Computed values

rev-vdW-DF2 run on WTe2 (tungsten ditelluride), sheet finished: calculated smallest valence-to-conduction band gap at the same k-point = 1.128 eV
PBE0@PBE run on B2O3 (boron oxide) [R-3c, no. 167], +3% (0001) biaxial strain, out-of-plane dimension fixed finished: calculated smallest valence-to-conduction band gap at the same k-point = 7.282 eV
HSE06@PBE run on SnSi3O8 [P3m1] finished: calculated smallest valence-to-conduction band gap at the same k-point = 5.120 eV
GW (G₀W₀@PBE) run on MoWS2Se2 [Cm, no. 8], +1% biaxial strain parallel to (100) finished: calculated smallest valence-to-conduction band gap at the same k-point = 1.554 eV; vs experimental value: MoWS2Se2 (alloy, P63/mmc): optical gap = 1.74 eV (nanostructure, UV-Vis absorbance)
PBE0@PBE run on Ga2AsBr [R3m, no. 160] finished: calculated smallest valence-to-conduction band gap at the same k-point = 2.393 eV
revPBE run on Mg3ZnO4 [Cmmm] finished: calculated smallest valence-to-conduction band gap at the same k-point = 3.366 eV
HSEsol run on AlB2N3 [R-3c, no. 167] finished: calculated smallest valence-to-conduction band gap at the same k-point = 4.051 eV
PBE0@PBE run on AlN (aluminum nitride) finished: calculated smallest valence-to-conduction band gap at the same k-point = 6.245 eV; vs experimental value: band gap = 6.2 eV (2H, direct)
RPBE run on B2NP [P3m1, no. 156] finished: calculated smallest valence-to-conduction band gap at the same k-point = 0.985 eV
PBE run on ZrGe3O8 [C222, no. 21] finished: calculated smallest valence-to-conduction band gap at the same k-point = 2.313 eV
PBE run on CdI2-type hafnium diselenide, shear strain of +3.6% between the [11-20] and [0001] directions finished: calculated smallest valence-to-conduction band gap at the same k-point = 1.295 eV; vs experimental value: unstrained HfSe2 (1T, P-3m1): smallest direct gap = 2.02 eV (reflectivity)
r2SCAN+rVV10 run on ordered MoS0.25Se1.75 [Pm, no. 6], +3% biaxial strain parallel to (001) finished: calculated smallest valence-to-conduction band gap at the same k-point = 1.042 eV